DFT results

| Formula | Space group | Case | experiment | Functional | Calculated smallest direct gap [eV] |
|---|---|---|---|---|---|
| GaAlNP | P3m1 | (11-20) surface, 3.5 Å film | - | WC | 2.435 |
| Cd5S4Se | Imm2 | - | - | PBE0@PBE | 2.521 |
| Na4AgCl5 | Immm | (100) surface, 8.0 Å film | - | DFT (PBE) | 2.672 |
| HfPt3S3Se5 | Pm | two-dimensional crystal, 1 layer | - | HSE06 hybrid DFT | 1.671 |
| GeBi2Te4 | R-3m | two-dimensional crystal, 1 layer | bulk GeBi2Te4 (R-3m): band gap 0.2 eV | HSE03 | 1.303 |
| Al4As3Sb | Cm | (010) surface, 8.2 Å film | - | HSE06@PBE | 1.985 |
| strontium phosphide (Sr3P4) | Fdd2 | (010) surface, 8.6 Å film | - | optB88-vdW | 1.026 |
| 2H-cadmium iodide | - | two-dimensional crystal, 4 layers | CdI2 (P63mc): smallest direct gap 3.8 eV (at an unstated temperature, by optical reflectivity, on a single crystal) | HSEsol | 3.396 |
| barium calcium fluoride (BaCaF4) | R-3m | - | - | PBE0@PBE | 9.610 |
| 2H beta-gallium selenide | - | two-dimensional crystal, 2 layers | bulk GaSe (P63/mmc): smallest direct gap 1.97 eV (powder, diffuse reflectance) | PBE+D3(BJ) | 1.589 |
| hafnium tin sulfide (HfSnS4) | Imma | (110) surface, 7.7 Å film | - | PBE0@PBE | 2.524 |
| WMoSe3Te | C2/m | - | - | r2SCAN meta-GGA | 1.147 |
| α-PbO2 | Pbcn | (100) surface, 7.6 Å film | - | DFT (PBEsol) | 0.551 |
| hafnium disulfide (HfS2) | P6_3mc | two-dimensional crystal, 2 layers | - | DFT (PBE) | 2.099 |
| CdZnTe2 | P3m1 | - | - | HSE06@PBE | 1.388 |
| Rb2Cs2Se3S3 | Cm | - | - | DFT (PBE) | 1.077 |
| MgTe | - | (110) film, about 12 Å thick | - | HSE06@PBE | 1.241 |
| magnesium zinc oxide (MgZnO2) | P3m1 | - | MgZnO2 (alloy, P63mc): band gap 4.5 eV (film) | DFT-LDA | 1.805 |
| Cd3Br4Cl2 | P-1 | two-dimensional crystal, 1 layer | - | HSE06@PBE | 4.663 |
| tin hafnium sulfide (SnHfS3) | Pnma | (010) surface, 5.5 Å film | - | HSE06@PBE | 2.462 |
| tantalum pentoxide (Ta2O5) | Cmmm | (010) surface, 6.5 Å film | bulk Ta2O5 (Amm2): band gap 4.0 eV (powder, diffuse reflectance) | WC | 2.958 |
| Mg5S3Te2 | I-4m2 | - | - | DFT (PBE) | 2.010 |
| alumina (Al2O3) | - | (100)-cut slab, about 12 Å thick, with Ga for the outermost Al | - | HSE06@PBE | 5.583 |
| antimony selenide (Sb2Se3) | Pnma | two-dimensional crystal, 2 layers | bulk Sb2Se3 (orthorhombic, Pnma): smallest direct gap 1.17 eV (298 K) | HSE06@PBE | 1.343 |